{"formula": "Ti4WMn5", "sg": "P4/mmm", "xc": "DFT-PBEsol", "formation energy [eV/atom]": -0.27}
{"formula": "MgCd3Te4", "sg": "Pm", "case": "neutral Cd vacancy (site 1 of 3), 32-atom cell", "xc": "DD-r2SCANH", "computed widest gap in the density of states around E_F [eV]": 1.711, "maximum spin magnetic moment on a single atom [μ_B]": 0.288}
{"formula": "monoclinic NiPd2VGe2 (100)", "sg": "P2_1/m", "case": "12.4 Å thick", "xc": "HSEsol", "remark": "doubtful: it includes the strain energy of another functional's geometry", "surface energy per unit area [J/m^2]": 1.13}
{"formula": "trigonal AlZnNi4Zr2", "sg": "P-3m1", "xc": "SevenNet-0 (machine-learned potential)", "volume per atom [A^3/atom]": 14.8}
{"formula": "trigonal Ba2NH", "sg": "P-3m1", "xc": "DFT-HSE06", "volume per atom [A^3/atom]": 23.1, "expt.": "Ba2NH (R-3m): volume 23.97 Å³/atom (293 K, diffraction)"}
{"formula": "monoclinic ordered Pb2SnTe2.5Se0.5", "sg": "C2/m", "xc": "PET-OMAD-S (machine-learned potential)", "transverse elastic wave velocity in the polycrystal [km/s]": 1.682, "elastic Debye temperature θ_D [K]": 176.1}
{"formula": "tetragonal MnCuTe2", "sg": "P-4m2", "case": "neutral manganese antisite on the tellurium site (Mn(Te)), 32 atoms/cell", "xc": "optPBE-vdW", "N(E) within ~0.4 eV of E_F [states/eV per atom]": 0.493, "spin polarization ratio near the Fermi energy [%]": 49.80, "total magnetic moment per cell [μ_B]": 39, "maximum spin magnetic moment on a single atom [μ_B]": 4.114}
{"formula": "monoclinic Sc6GeS5 (010)", "sg": "C2/m", "case": "5.5 Å thick", "xc": "DFT-HSE06", "work function Φ [eV]": 2.63}
{"formula": "monoclinic SnSi2", "sg": "P2/m", "case": "nitrogen incorporated on the silicon sublattice (N(Si)) (site 2 of 4), 1 of 16 replaced", "xc": "DFT-PBEsol", "remark": "doubtful: the moment doesn't fit the electron count, so bands are partly filled on this k-mesh", "total magnetic moment per cell [μ_B]": 0.630, "maximum spin magnetic moment on a single atom [μ_B]": 0.135}
{"formula": "hexagonal VMo2WS8", "sg": "P-6m2", "case": "neutral sulfur vacancy (Vac(S)) (site 4 of 4), 36 atoms/cell", "xc": "r2SCAN+D3(BJ)", "N(E) within ~0.4 eV of E_F [states/eV per atom]": 0.138, "spin polarization ratio near the Fermi energy [%]": -10.46, "total magnetic moment per cell [μ_B]": 1.113, "maximum spin magnetic moment on a single atom [μ_B]": 0.318}
{"formula": "rhombohedral TeO3", "sg": "R-3c", "case": "manganese incorporated on the tellurium sublattice (Mn(Te)), 6.25% Mn substitution", "xc": "DFT-PBEsol", "total magnetic moment per cell [μ_B]": 1, "maximum spin magnetic moment on a single atom [μ_B]": 1.102}
{"formula": "tetragonal InRu4Sc5", "sg": "P4/mmm", "xc": "DFT-PBEsol", "elastic modulus C33 [GPa]": 153.3, "elastic modulus C44 [GPa]": 51.35, "ν (Hill average)": 0.307, "longitudinal wave speed c_L in a polycrystal [km/s]": 5.202, "transverse elastic wave velocity in the polycrystal [km/s]": 2.743, "elastic Debye temperature θ_D [K]": 354.5}
{"formula": "orthorhombic Hg2CdS3", "sg": "Cmc2_1", "xc": "HISS", "computed widest gap in the density of states around E_F [eV]": 1.488, "computed HOMO-LUMO gap [eV]": 1.488}
{"formula": "monoclinic Au3Pd2Ca2", "sg": "C2/m", "xc": "DFT-PBEsol", "remark": "without LO-TO splitting", "top zone-centre optical mode [cm-1]": 206}
{"formula": "ZnCd3Ge4N8", "sg": "P1", "xc": "SevenNet-0 (machine-learned potential)", "volume per atom [A^3/atom]": 13.1}
{"formula": "hexagonal Ga3Cu2Ca", "sg": "P6/mmm", "case": "neutral copper vacancy (V(Cu)), 36-atom supercell, referenced to the pure elements", "xc": "DFT-HSE06", "remark": "doubtful: it includes the strain energy of another functional's geometry", "formation enthalpy [eV]": 0.62}
{"formula": "Sc6PtSe2", "sg": "P-62m", "case": "neutral Sc vacancy (11-fold site), 27-atom cell", "xc": "DFT-PBEsol", "N(E) within ~0.4 eV of E_F [states/eV per atom]": 1.049}
{"formula": "monoclinic UBaTe4 (100)", "sg": "C2/m", "case": "18.4 Å thick", "xc": "DFT (LDA)", "remark": "doubtful: it includes the strain energy of another functional's geometry", "surface energy per unit area [J/m^2]": 0.51}
{"formula": "monoclinic Bi8In7Hf", "sg": "C2", "case": "near configuration", "xc": "vdW-DF-cx", "N(E) within ~0.4 eV of E_F [states/eV per atom]": 0.505}
{"formula": "tetragonal Al6NiIrRu4", "sg": "P4mm", "xc": "MS0", "N(E) within ~0.4 eV of E_F [states/eV per atom]": 0.503}
{"formula": "tetragonal PdCo4Fe5 (101)", "sg": "P4/m", "case": "10.4 Å thick", "xc": "DFT-HSE06", "magnetic moment [Bohr magnetons per atom]": 2.40}
{"formula": "monoclinic ZnLiCl3", "sg": "C2/m", "case": "2D form, 2L", "xc": "optPBE-vdW", "VBM depth below vacuum [eV]": 8.03}
{"formula": "monoclinic CuMgKSe2", "sg": "P2/c", "xc": "DFT-PBEsol", "isotropic shear modulus μ (Hill approximation) [GPa]": 7.77, "E_VRH [GPa]": 20.56, "ν (Hill average)": 0.324, "longitudinal wave speed c_L in a polycrystal [km/s]": 2.832, "transverse elastic wave velocity in the polycrystal [km/s]": 1.447, "elastic Debye temperature θ_D [K]": 164.0}
{"formula": "cotunnite-type MnF2", "xc": "HSEsol", "remark": "not the ground state", "computed electronic band gap [eV]": 4.34, "expt.": "MnF2 (phase not stated): band gap 9.9 eV (polymorph uncertain)"}
{"formula": "TaMo2N3", "sg": "P-31m", "xc": "vdW-DF-C09", "N(E) within ~0.4 eV of E_F [states/eV per atom]": 0.420}
{"formula": "Cd2HgZn3Se6", "sg": "Cm", "case": "neutral Hg-on-Cd antisite (site 1 of 2), 36-atom cell, from the pure elements", "xc": "DFT-r2SCAN", "formation enthalpy [eV]": 1.04}
{"formula": "monoclinic ZrCu2Tl2S4", "sg": "C2/m", "case": "neutral sulfur antisite on the copper site (S(Cu)), 27 atoms/cell", "xc": "HISS", "remark": "doubtful", "computed widest gap in the density of states around E_F [eV]": 1.018, "total magnetic moment per cell [μ_B]": 0.500, "maximum spin magnetic moment on a single atom [μ_B]": 0.065}
{"formula": "orthorhombic La2MgO4 (110)", "sg": "Cmce", "case": "7.5 Å thick", "xc": "DFT-HSE06", "VBM depth below vacuum [eV]": 5.39}
{"formula": "In7AlAs8", "sg": "I-4m2", "case": "neutral As-on-In antisite (site 3 of 3), 32-atom cell, from the pure elements", "xc": "WC", "remark": "doubtful: it includes the strain energy of another functional's geometry", "formation enthalpy [eV]": 1.62}
{"formula": "InSb", "sg": "P3m1", "case": "Sc substituting for In, 1 in 18", "xc": "MACE-MPA-0 (machine-learned potential)", "substitutional energy [eV]": -0.39}
{"formula": "tetragonal GaAu5Ba2", "sg": "I4mm", "xc": "DFT-HSE06", "remark": "doubtful: it includes the strain energy of another functional's geometry", "formation energy [eV/atom]": -0.54}
{"formula": "hexagonal Al2SrAs2", "sg": "P6_3/mmc", "case": "neutral aluminum vacancy (V(Al)), 40 atoms/cell", "xc": "B1WC", "remark": "doubtful", "total magnetic moment per cell [μ_B]": 0.500, "maximum spin magnetic moment on a single atom [μ_B]": 0.018}